Simulation summary

tungsten disulfide (space group P63/mmc), ultrathin sheet, 1 layer thick | HSE03 | ionization potential (IP): 6.0 eV; vs expt.: WS2 (R3m): ionisation energy = 5.74 eV (film, 1 layer)